compound	space group	case	measured	method	remark	result
ordered Hf₀.₄Ti₀.₆N	C2/m	+1% (001) biaxial strain	-	PBEsol	-	electronic DOS in a window of about ±0.2 eV centered on the Fermi energy 0.401 states/eV per atom; elastic strain energy 3.554 meV atom⁻¹; half-trace of the in-plane stress tensor (compression negative) 5.721 GPa
CeTe₃	-	2D sheet, strained +1% along both in-plane axes	-	PBE	doubtful	electronic DOS in a window of about ±0.2 eV centered on the Fermi energy 1.600 states/eV per atom; spin polarization P close to the Fermi level 81.22 %
Ru₂YSi₂	I4/mmm	-	-	LDA	-	electronic DOS in a window of about ±0.2 eV centered on the Fermi energy 0.505 states/eV per atom
ZnSiN2	P-6m2	at 3 GPa	-	PBE+D3(BJ)	-	electronic DOS in a window of about ±0.2 eV centered on the Fermi energy 0.264 states/eV per atom; average Fermi velocity 5.232 10⁵ m/s
HfZrSe2Te2	Pm	-	-	optB88-vdW	-	electronic DOS in a window of about ±0.2 eV centered on the Fermi energy 0.147 states/eV per atom
Co₆WTa	P6̄m2	-	-	SCAN	-	electronic DOS in a window of about ±0.2 eV centered on the Fermi energy 0.853 states/eV per atom
ZrCu	R3̄m	-	-	LDA	-	electronic DOS in a window of about ±0.2 eV centered on the Fermi energy 1.047 states/eV per atom; average Fermi velocity 4.006 10⁵ m/s
In₂NiCuAg₄	Pmm2	-	-	PBE	-	electronic DOS in a window of about ±0.2 eV centered on the Fermi energy 0.403 states/eV per atom
FeB3N4	P-6m2	-	-	PBE+D3(BJ)	-	electronic DOS in a window of about ±0.2 eV centered on the Fermi energy 0.176 states/eV per atom
Hf₄CN₃	Cmmm	+3% (100) biaxial strain	-	LDA	-	electronic DOS in a window of about ±0.2 eV centered on the Fermi energy 0.271 states/eV per atom
FeCrB₈	P2/m	-	-	LAK	-	electronic DOS in a window of about ±0.2 eV centered on the Fermi energy 0.091 states/eV per atom
cubic RuSrO₃	Pm3̄m	under 5 GPa pressure	RuSrO3 (Pnma) at ambient pressure: ordered moment 1.4 μB (for Ru, neutron powder diffraction)	r²SCAN	-	electronic DOS in a window of about ±0.2 eV centered on the Fermi energy 0.234 states/eV per atom; spin polarization P close to the Fermi level -64.67 %; maximum site-projected spin moment 1.445 μB
ordered Ge₀.₅Si₁.₅C₃	R3m	under 8 GPa pressure	-	GFN1-xTB (tight binding)	-	electronic DOS in a window of about ±0.2 eV centered on the Fermi energy 0.165 states/eV per atom
Pt₂Mn₃W₃	P6̄m2	-	-	WC	-	electronic DOS in a window of about ±0.2 eV centered on the Fermi energy 0.942 states/eV per atom
PdCoOS	R3m	+2.4% uniaxial strain along [0001], other dimensions held	-	PBEsol	doubtful	electronic DOS in a window of about ±0.2 eV centered on the Fermi energy 0.482 states/eV per atom
Ni₂FeCo	P4mm	+2% [001] uniaxial strain	-	PBE	-	electronic DOS in a window of about ±0.2 eV centered on the Fermi energy 0.997 states/eV per atom; average Fermi velocity 2.893 10⁵ m/s; spin polarization P close to the Fermi level -64.78 %; maximum site-projected spin moment 2.619 μB; elastic strain energy 2.176 meV atom⁻¹; uniaxial normal stress (compression negative) 3.375 GPa